Simulation summary

At the mBEEF level, an Al substitutional on In in Ba₂AuInO₄ [P4/mmm] (1 in every 4 substituted) (remark: doubtful: it includes the strain energy of another functional's geometry) shows an energy of substitution of -3.58 eV. According to PBEsol, the (100) surface of BaAg3Sn [I4mm] (7.4 Å film) has a surface formation energy of 0.76 J/m^2. At the PBEsol level, a neutral Co vacancy (site 5 of 7) in PdCo7Si2Ge2 [Pm] (24-atom cell, from the pure elements) shows a formation energy E_f of 1.37 eV. According to PBEsol, the In₂AlAs₃ (110) surface [Cmc2₁] (film 8.2 angstroms in thickness) has an E_vac − E_CBM of 3.90 eV. At the PBEsol level, a neutral Ni vacancy (site 2 of 2) in Ni3GeSe4 [I-42m] (32-atom cell) shows a N(E) within ~0.4 eV of E_F of 0.780 states/eV per atom. According to HSE06, a Co substitutional on Mg in MgZr₂N₃ [Pnma] (1 in every 8 substituted) has a N(E) within ~0.4 eV of E_F of 0.141 states/eV per atom, a spin polarization near the Fermi level of -1.53 %, a total magnetic moment per cell of 2.275 μB and a largest atomic spin magnetic moment of 2.130 μB. According to mTASK, MgZnCdS2Se [Cc] has a hole conductivity effective mass (directional harmonic mean) of 0.653 m_0 and a median of the optical transition energies of 8.428 eV. According to evGW0@r2SCAN, CdC2O4 [P21/c] has a theoretical width of the largest electronic gap close to E_F of 6.501 eV and a theoretical E_LUMO − E_HOMO of 6.501 eV. According to HSE06+D3(BJ), ordered WSe₀.₅Te₁.₅ [Pm] has a theoretical bandgap energy of 0.00 eV. According to LDA, TlGeVCl₆ [P312] has a largest atomic spin magnetic moment of 2.184 μB. At the r2SCAN+rVV10 level, the Cr₃Rh₄ (100) surface [I4/mmm] (film 6.6 angstroms in thickness) (remark: doubtful: the cells may be in different spin or electronic states, so their differences needn't come from the stated change) shows an electron work function of 4.29 eV. At the HSE06+D3(BJ) level, a sheet of In7GaSe5S3 [Pm] (1 layer) shows a theoretical bandgap energy of 2.46 eV. According to HSE06, the YScInN₃ (100) surface [P4/nmm] (film 9.9 angstroms in thickness) has an E_vac − E_CBM of 2.80 eV. At the PBEsol level, a neutral missing Ga atom in ZrAuGa₂ [P4/mmm] (32 atoms/cell) shows a N(E) within ~0.4 eV of E_F of 0.445 states/eV per atom. At the HSE06 level, a neutral Li interstitial in Mg2RuFeO6 [R3] (40-atom cell) (remark: doubtful) shows a theoretical width of the largest electronic gap close to E_F of 1.168 eV, a theoretical E_LUMO − E_HOMO of 1.168 eV, a total magnetic moment per cell of 9 μB and a largest atomic spin magnetic moment of 4.133 μB. According to HISS, the Rb₂PdF₃Br (110) surface [Amm2] (film 3.6 angstroms in thickness) (remark: doubtful: the cells may differ in a second way, such as a distortion that only some of them made, so their differences needn't come from the stated change) has an E_vac − E_CBM of 1.92 eV. At the PBEsol level, the (010) surface of HgZn3Te4 [Cm] (10.9 Å film) shows a surface formation energy of 0.27 J/m^2. According to rev-vdW-DF2, the (11-20) surface of W3MoC4 [P-6m2] (5.8 Å film) has a theoretical bandgap energy of 0.00 eV. At the r2SCAN+SOC level, Sb substituting for Te (site 1 of 2) in ScInTe2 [R3m] (1 in 14) (remark: doubtful: it includes the strain energy of another functional's geometry) shows an energy of substitution of 1.15 eV. According to LDA, a Cl substitutional on B (site 2 of 2) in beta-molybdenum diboride (1 in every 16 substituted) (remark: doubtful: it includes the strain energy of another functional's geometry) has an energy of substitution of 8.96 eV. At the HSE06 level, the WPt₄ (110) surface [I4/m] (film 8.8 angstroms in thickness) shows a N(E) within ~0.2 eV of E_F of 0.553 states/eV per atom. At the PBEsol level, a Si substitutional on Ga (site 2 of 6) in Ga₆PSb₅ [Pm] (1 in every 12 substituted) shows a N(E) within ~0.4 eV of E_F of 0.100 states/eV per atom. According to PBEsol, Sr₂CuGe₂ [C2/m] has a K_0 of 47 GPa. At the r2SCAN level, the mu-phase Ta₇Fe₆ (101̄1) surface (film 12.5 angstroms in thickness) shows a N(E) within ~0.2 eV of E_F of 0.857 states/eV per atom, a spin polarization near the Fermi level of 8.29 % and a largest atomic spin magnetic moment of 3.029 μB. According to HLE16, a neutral Ga antisite on the P site (site 2 of 2) in GaAl₅P₃Sb₃ [Pmm2] (24 atoms/cell) (remark: doubtful: the moment doesn't fit the electron count, so bands are partly filled on this k-mesh) has a total magnetic moment per cell of 1.777 μB and a largest atomic spin magnetic moment of 0.365 μB. According to rev-vdW-DF2, Se₂O [C2] has an E_onset (α = 10 μm⁻¹) of 1.691 eV, a R(589 nm) of 42.66 %, an optical extinction coefficient at a wavelength of 589 nm of 1.405 and an optical extinction coefficient at a wavelength of 193 nm of 1.327. At the PET-OMat-S (machine-learned potential) level, a Cd substitutional on Mg in MgLaNi₂As₂ [C2/m] (1 in every 4 substituted) shows an energy of substitution of 1.34 eV. According to TM, Y₂NiF₈ [C2/m] has a largest atomic spin magnetic moment of 1.748 μB. According to PBEsol+DMFT, a thin film exposing the (110) face of MnCo₂Al (roughly 10 Å in thickness, outermost Al sites occupied by Si) has a largest persistent d-electron local moment in the paramagnet of 3.668 μB and a largest unscreened (instantaneous) d-shell local moment of 3.802 μB. According to HSE06, a neutral Si vacancy in Ba3SiO [Imma] (30-atom cell) has a theoretical width of the largest electronic gap close to E_F of 0.285 eV and a theoretical E_LUMO − E_HOMO of 0.000 eV. In the lab, undoped Ba3SiO (orthorhombic inverse perovskite, Pnma) shows a band gap of 0.62 eV (ceramic, 300 K, diffuse reflectance). According to PBEsol+DMFT, a (0001) film of Sc2Ni6Si (about 11 Å thick (on the ordered crystal's own axes)) has a theoretical bandgap energy of 0.00 eV. According to PBEsol, a neutral missing Fe atom (3-fold site) in Fe₆B₂Si [Immm] (36-atom cell, chemical potentials of the pure elements) has a formation energy E_f of 1.92 eV.